With HSE06, we obtain for LaRu2Ge2N in Fmmm a volume of 17 Å³ per atom.
With r²SCAN+D3(BJ), we obtain for tetragonal ordered CdS0.75Se0.25 in P-4m2 a volume of 26 Å³ per atom.
Calculations on tetragonal CdK2S4Sn in I-42m (under biaxial strain of +0.5% in the (110) plane) with PET-MAD-S 1.6 (machine-learned potential) yield a volume of 26 Å³ per atom.
With PET-OMAD-S (machine-learned potential), we obtain for YTl2BiSeS3 in Pm a volume of 26 Å³ per atom.
With HSE06, we obtain for triclinic ordered Ga2Te1.5Se1.5 in P1 (at 6 GPa) a volume of 25 Å³ per atom.
Calculations on tetragonal Mg5O6Zn in P4/mmm (at 4.5 GPa) with PET-MAD-S 1.6 (machine-learned potential) yield a volume of 9 Å³ per atom.
Calculations on Mg2Cd2Se2TeS in P1 with PBEsol yield a volume of 28 Å³ per atom.
With HSE03, we obtain for monoclinic Ag2Pd2Sc in C2/m a volume of 17 Å³ per atom.
Calculations on C49 TiSi2 in Cmcm with HSE06 yield a volume of 14 Å³ per atom. As measured, TiSi2 (Fddd) has a volume of 14.14 Å³/atom (diffraction).
Calculations on CuCl3 in C2/m (-2.4% uniaxial strain along [001]) with rVV10 yield a volume of 22 Å³ per atom.
With PBEsol, we obtain for MnCoNi4 in Pmm2 (at 20 GPa) a volume of 10 Å³ per atom.
With PET-OMat-S (machine-learned potential), we obtain for h-ZrRuP in P-62m a volume of 15 Å³ per atom.
Calculations on tetragonal As2BaNbRh in I-4m2 with AM05 yield a volume of 22 Å³ per atom.
With HSE06, we obtain for rhombohedral ordered Ga0.5Al0.5Sb in R3m a volume of 29 Å³ per atom.
Calculations on trigonal Al5As5GaSb in P3m1 with mBEEF yield a volume of 24 Å³ per atom.
Calculations on In2GaP3 in R3 with HSE06 yield a volume of 24 Å³ per atom.
Calculations on orthorhombic CaGa2S2Se2 in Cccm with SevenNet-l3i5 (machine-learned potential) yield a volume of 24 Å³ per atom.
With PET-MAD-S 1.6 (machine-learned potential), we obtain for hexagonal InN (uniaxial [11-20] strain of -1.6%) a volume of 15 Å³ per atom. In the lab, unstrained InN (P63mc) shows a volume of 15.39 Å³/atom (diffraction).
Calculations on trigonal H6LiNa2Rh in P-3m1 with LDA yield a volume of 11 Å³ per atom.
Calculations on rhombohedral F3MoNa3O3 in R3 with r2SCAN yield a volume of 13 Å³ per atom. When it is measured, the volume is 13.31 Å³/atom (diffraction).
With PET-OMat-S (machine-learned potential), we obtain for tetragonal CaHfN2 in P4/nmm a volume of 16 Å³ per atom.
Calculations on rhombohedral BaPbTe2 in R-3m with LDA yield a volume of 36 Å³ per atom.
Calculations on orthorhombic Ga2InMn2 in Cmmm with PET-OMat-S (machine-learned potential) (remark: not the ground state) yield a volume of 16 Å³ per atom.
Calculations on trigonal C2Ge2Ti3V in P3m1 with MACE-MPA-0 (machine-learned potential) yield a volume of 13 Å³ per atom.